Computed values

Within GFN1-xTB (tight binding), Si4CGe3 in Amm2 (remark: without LO-TO splitting) is found to have an ω$_{max}$(Γ) of 611 cm⁻¹.
Mg2Cu3As in R-3m was studied in MACE-MPA-0 (machine-learned potential) (remark: without LO-TO splitting), where its ω$_{max}$(Γ) equals 276 cm⁻¹.
Within PET-OMat-S (machine-learned potential), CdZnTe$_2$ in Pmm2 (remark: without LO-TO splitting) is found to have an ω$_{max}$(Γ) of 180 cm⁻¹.
Within DFT (PBEsol), SrMg$_2$Bi$_2$ in P$\bar{3}$m1 (remark: without LO-TO splitting) is found to have an ω$_{max}$(Γ) of 227 cm⁻¹.
Within DFT (PBEsol), delafossite PdCoO$_2$ in R$\bar{3}$m (+1.5% strain applied along the [0001] axis) (remark: without LO-TO splitting) is found to have an ω$_{max}$(Γ) of 660 cm⁻¹. In the lab, unstrained PdCoO2 (delafossite, R-3m) shows a highest zone-centre phonon of 730 cm⁻¹ (single crystal).
Ag2HgSiSe3Te in Cm (+1.5% biaxial strain in the (001) plane, other dimensions held) was studied in DFT (PBEsol) (remark: without LO-TO splitting), where its ω$_{max}$(Γ) equals 376 cm⁻¹.
Within hybrid DFT (HSE06), LaTiN$_2$ in R$\bar{3}$m (remark: without LO-TO splitting) is found to have an ω$_{max}$(Γ) of 603 cm⁻¹.
Within MACE-MPA-0 (machine-learned potential), Ba$_6$ZrSe$_5$O$_3$ in Fmm2 (remark: without LO-TO splitting) is found to have an ω$_{max}$(Γ) of 616 cm⁻¹.
Within hybrid DFT (HSE06), Nb2Cr3Mo in R-3m (+1% biaxial strain in the (0001) plane) (remark: without LO-TO splitting) is found to have an ω$_{max}$(Γ) of 393 cm⁻¹.
LaNiGe in I4$_1$md was studied in PET-OMat-S (machine-learned potential) (remark: without LO-TO splitting), where its ω$_{max}$(Γ) equals 230 cm⁻¹.
Within DFT (PBEsol), Cd$_2$SeTe in I$\bar{4}$2d (1.5 GPa) (remark: without LO-TO splitting) is found to have an ω$_{max}$(Γ) of 192 cm⁻¹.
Cu$_4$As in I4/m (-1.2% strain applied along the [110] axis) was studied in DFT (PBEsol) (remark: without LO-TO splitting), where its ω$_{max}$(Γ) equals 213 cm⁻¹.